- ordered Mg$_{0.5}$Zn$_{0.5}$F$_2$ (space group Cmmm, #65): LDA formation energy from the elements -3.2 eV/atom
- Pd$_2$LaAs$_2$ (space group P4/mmm, #123): PBE atomic volume 20 Å3/atom
- Sn$_2$ScSrSi$_2$ (space group Amm2, #38), under biaxial strain of -1.5% in the (001) plane: PBEsol (remark: doubtful) ΔE vs. the undeformed cell 3.831 meV per atom
- ZrO2 (space group Pca21), +2% biaxial strain in the (001) plane, other dimensions held: PBEsol hole eff. mass (directional harmonic avg.) 1.906 m_e, ΔE vs. the undeformed cell 13.36 meV per atom, mean biaxial stress (tension positive) 8.919 GPa
- CsRbZrCl6 (space group F-43m): r2SCAN (remark: doubtful: it includes the strain energy of another functional's geometry) formation energy from the elements -2.3 eV/atom
- HfZrO4 (space group P-4m2): PBEsol computed lowest direct bandgap 4.272 eV
- Ca$_6$As$_2$Cl$_3$Br$_3$ (space group P4mm, #99): PBE0 (remark: doubtful: it includes the strain energy of another functional's geometry) relative energy vs. P$\bar{4}$m2 ordering 0.164 meV per atom
- SnAg$_2$BaS$_4$ (space group I222, #23), under biaxial strain of +1% in the (001) plane: r2SCAN atomic volume 26 Å3/atom [experimental value: unstrained SnAg2BaS4 (I222): volume = 24.78 Å³/atom (diffraction)]
- Al$_9$NbTi$_2$ (space group C2/m, #12): r2SCAN formation energy from the elements -0.5 eV/atom
- Tl$_2$Ni$_3$CrSe$_4$ (space group P$\bar{4}$m2, #115), uniaxial strain ∥ [001]: +1%, transverse dimensions constant: PBE N(E) within ~0.2 eV of E$_F$ 0.931 states/eV per atom, spin polarization near the Fermi level 41.29 %, highest spin magnetic moment among all atomic sites 2.793 Bohr magnetons
- ordered Hg$_{0.5}$Zn$_{0.5}$Se (space group P3m1, #156): PBE+D3(BJ) (remark: without LO-TO splitting) highest phonon wavenumber at q = 0 (without LO–TO splitting) 209 cm⁻¹
- MoReS4, sheet: r2SCAN work function φ 4.6 eV
- ZnPbMgS$_3$ (space group Imm2, #44): PBE lattice constant a 3.787 Å, lattice constant b 5.695 Å, c lattice constant 11.59 Å, density 5.224 g/cm³, average nearest-neighbour interatomic distance 2.582 Å, shortest Mg–neighbor distance in the first coordination shell 2.565 Å
- Sn$_3$N$_4$ (space group P6$_3$, #173): HSE06@PBE computed E$_{gap}$ 1.3 eV [experimental value: Sn3N4 (Fd-3m): band gap = 1.6 eV (powder, soft X-ray absorption and emission spectroscopy)]
- BaCaW2O8 (space group I-4), at 10 GPa: r2SCAN hole eff. mass (directional harmonic avg.) 1.765 m_e
- Co3Ge2S2 (space group R-3m), -1.2% uniaxial strain along [0001]: PET-OMat-S (machine-learned potential) ΔE vs. the undeformed cell 1.154 meV per atom, axial stress under uniaxial loading (tensile positive) -2.237 GPa